1. orthorhombic ordered Sn₀.₅Ge₀.₅Se₀.₅Te₀.₅ [Pmc2₁], 2D form, number of layers: 4: HSE06@PBE calculated band gap 1.04 eV
2. cubic Al₁₂Ag₃Au [Im3̄m]: WC calculated band gap 0.00 eV
3. orthorhombic PdIn₄ [Ccce]: PBEsol calculated band gap 0.00 eV
4. NiSO [R3m], sheet, 2 layers: PBEsol calculated band gap 0.00 eV
5. cubic CsPbF₃: PBE0@PBE calculated band gap 4.71 eV
6. BaSrTi2O6 [Fm-3m]: PBE0 calculated band gap 4.05 eV; vs measured: Ba0.5Sr0.5TiO3 (alloy, Pm-3m): optical gap = 3.96 eV (film)
7. cubic CsI [Fm3̄m], (001) face, film 15.6 angstroms in thickness: r2SCAN+D4 calculated band gap 4.49 eV; vs measured: CsI (B2 (CsCl type), Pm-3m): band gap = 6.4 eV (at zero pressure)
8. In2TeS [Cm]: HSE06@PBE (remark: doubtful: a single step from semilocal orbitals may not be sound here) calculated band gap 0.19 eV
9. cubic B₄PN₃ [P4̄3m]: PBE calculated band gap 1.73 eV
10. Ir: LAK calculated band gap 0.00 eV; vs measured: band gap = 0 eV (a metal, no gap)
11. tetragonal LaRu₂P₂ [I4/mmm]: r2SCAN+rVV10 calculated band gap 0.00 eV; vs measured: band gap = 0 eV (a metal, no gap)
12. CrB-type YGe: PW91 calculated band gap 0.00 eV; vs measured: band gap = 0 eV (metallic, no gap)
13. monoclinic HfPtS₄ [P2/m]: HSE06 calculated band gap 1.32 eV
14. tetragonal ordered Si₀.₅Ge₀.₅O₂ [P4̄2₁m], (100) face, film 4.4 angstroms in thickness: HSE06@PBE calculated band gap 5.63 eV
15. Al: r²SCAN calculated band gap 0.00 eV; vs measured: band gap = 0 eV (a metal, no gap)
16. ZrLi [P4/nmm]: PW91 calculated band gap 0.00 eV
17. monoclinic ordered GaAl₀.₅In₀.₅O₃ [Cm]: PBEsol+D3(BJ) calculated band gap 2.30 eV
18. trigonal Ba₂SrSn₃O₉ [P3̄m1]: AM05 calculated band gap 0.52 eV
19. orthorhombic Cu₂MnSn [Cmcm], (001) face, film 6.5 angstroms in thickness: r²SCAN calculated band gap 0.00 eV
20. hexagonal InS [P6₃/mmc], 2D form, 1-layer slab: PBE0@PBE calculated band gap 3.41 eV; vs measured: bulk InS (orthorhombic, Pnnm): band gap = 2.11 eV (single crystal, 10 K, optical absorption)
21. hexagonal ordered Hg₀.₅Zn₀.₅Se [P6₃mc], (101̄0) face, film 10.8 angstroms in thickness: HSE06 calculated band gap 1.30 eV
22. monoclinic BiSbSeTe₂ [C2/m], 2D form, 1-layer slab: PBE0@PBE calculated band gap 1.75 eV
23. C [Fd-3m], (110) surface, 18.9 Å film, hydrogen-capped: HSE06@PBE calculated band gap 2.68 eV; vs measured: C (diamond, Fd-3m): band gap = 5.47 eV (undoped)
24. AlN, (101̄0) face, film 13.5 angstroms in thickness: HSE06@PBE calculated band gap 4.03 eV; vs measured: bulk AlN (2H, P63mc): band gap = 6.2 eV (300 K)